First-principles data

Compound	Space group	Case	Functional	Result	observed
AuK4P2Rb	R-3m	-	PET-MAD-S 1.6+D3(BJ) (machine-learned potential)	frequency of the lowest Γ-point optical mode (negative values denote imaginary frequencies) 48.00 cm^-1	-
AlGaTe3	Cc	+2% biaxial strain in the (100) plane	hybrid DFT (HSE06)	cell volume per atom 33.6 Å3/atom	-
CsH4PdRb	Pmmm	-	LC-ωPBE	computed smallest valence-to-conduction band gap at the same k-point 7.808 eV; G_Hill 8.04 GPa; Hill Young's modulus EH 20.16 GPa; VRH Poisson's ratio 0.253; polycrystalline longitudinal sound velocity 2.670 km s⁻¹; polycrystalline shear wave velocity 1.535 km s⁻¹	-
Ga2Se2Te	I4_1md	+1.5% biaxial strain in the (100) plane	DFT (r2SCAN)	c-axis lattice parameter 10.99 Å; ρ_calc 4.723 g/cm³; mean NN distance 2.463 Å; shortest Te–neighbor distance in the first coordination shell 2.565 Å; distance from tellurium to the furthest atom in its first coordination sphere 2.578 Å; strain perpendicular to the (100) plane -0.571 %	unstrained Ga2Se2Te (I41md): a = 7.261, c = 10.72 Å (diffraction)
C2InSc4Sn	P-6m2	-	HSE12s	computed VBM–CBM gap 0.00 eV	-
FeZn3Zr2	R-3m	-	WC	computed VBM–CBM gap 0.00 eV	-
bromellite (beryllium oxide)	-	-2% biaxial strain in the (10-10) plane	hybrid DFT (HSE06)	computed smallest valence-to-conduction band gap at the same k-point 9.883 eV	unstrained BeO (P63mc): band gap = 10.4 eV
BaCaZnBi2	Cmc21	+1.5% biaxial strain in the (001) plane, other dimensions held	hybrid DFT (HSE06)	computed smallest valence-to-conduction band gap at the same k-point 0.474 eV	-